DFT results

CdPdIn2Te4 [I-42m]
functional: HSE06
calculated band gap: 0.0 eV

AuO3Sr2 [C2/m]
functional: r²SCAN+rVV10
net moment: 0.0 μB/atom

AlFe5Ir4 [Cmmm]
functional: r²SCAN
bulk modulus: 228 GPa

zinc-blende indium phosphide [F-43m]
functional: r²SCAN+rVV10
volume: 25 Å³/atom
observed: volume = 25.41 Å³/atom (diffraction)

LiNaS4SnZn [I-4]
functional: r²SCAN+rVV10
calculated band gap: 2.1 eV

H12Pd4Sr3 [P-6m2]
functional: r²SCAN
energy of formation: -0.4 eV/atom

Ti2VMo3Os [Pnma]
functional: r²SCAN
shear modulus: 82 GPa
Young's modulus: 221 GPa

C3CrTi2 [P63/mmc], (10-10) facet
functional: r²SCAN
work function: 4.1 eV

AsNiO6Sb [P312]
functional: HSE06
largest atomic moment: 1.77 μB
magnetisation: 0.00 T
lead of parallel spins over the best other order: -5 meV per magnetic atom

Li2HgIn2S5 [Cm]
functional: r²SCAN
bulk modulus: 43 GPa

PtSn2O6 [P42/mnm], (100) surface
functional: r²SCAN+rVV10
surface energy: 1.9 J/m2

Ag2Al [P4/nmm]
functional: r²SCAN
volume: 17 Å³/atom

AcC2Ni [P41], (110) facet, spin polarization neglected
functional: r²SCAN
work function: 2.4 eV

NaS4SiSr4 [Ccce]
functional: r²SCAN
energy of formation: -2.0 eV/atom

MgPt2Sn3 [P42/mcm]
functional: r²SCAN
bulk modulus: 104 GPa

Cd2Rh3Sc2 [I4/mmm]
functional: r²SCAN
bulk modulus: 118 GPa

Co2CrGe Heusler alloy, (110) facet
functional: r²SCAN
remark: on (110), with the saddle 0.25 eV below the gas
barrier to splitting gaseous NH3 in r2SCAN: 0.00 eV

Hf2Ti3N4 [P-3m1]
functional: r²SCAN
shear modulus: 143 GPa
Young's modulus: 358 GPa

AgCuIn2Se2Te2 [C2]
functional: r²SCAN+rVV10
net moment: 0.0 μB/atom

As2Ca4O [Pnma], (111) facet
functional: r²SCAN+rVV10
remark: may be polar
surface energy: 0.8 J/m2

Cu2Ga2Si3P4S4 [P-4], carriers: holes
functional: HSE06
hole mass in HSE06, in the lightest direction: 0.56 mₑ
hole mass in HSE06, in the heaviest direction: 0.99 mₑ
assured density-of-states mass of the holes in HSE06: 1.52 mₑ
complexity factor of the holes in HSE06: 3.6
assured complexity factor of the holes in HSE06: 3.6
least vertical distance from the holes' band to the next, near its edge, in HSE06: 0.01 eV

AcIrSe3 [Pnma]
functional: r²SCAN
density: 9.22 g/cm³
energy above competing phases: 32 meV/atom
cohesive energy: 4.99 eV/atom

O22P6PdSb2 [R-3]
functional: r²SCAN+rVV10
net moment: 0.0 μB/atom

FeMoP [P4/nmm]
functional: r²SCAN
net moment: 0.0 μB/atom